Simulation summary

Formula, Space group, Theory, Volume [Å³/atom], experiment
Hg2Zn6SeSTe6, "Cm, no. 8", PBEsol, 27.7, -
ZrTa6W, "Pm-3, no. 200", r2SCAN, 18.6, -
KTlI2, "C2/m, no. 12", TPSS, 46.3, -
SnSi2Ge3, "Cmc21, no. 36", r2SCAN, 23.5, -
MgIrLi2, "Fmmm, no. 69", TM, 14.1, -
BaGa2Se4, "Cccm, no. 66", PET-MAD-S 1.6 (machine-learned potential), 29.3, -
VRu2Zn, "Fm-3m, no. 225", SevenNet-0 (machine-learned potential), 13.6, -
D019 MoCo3, -, EAM (force field), 12.2, volume 11.69 Å³/atom (diffraction)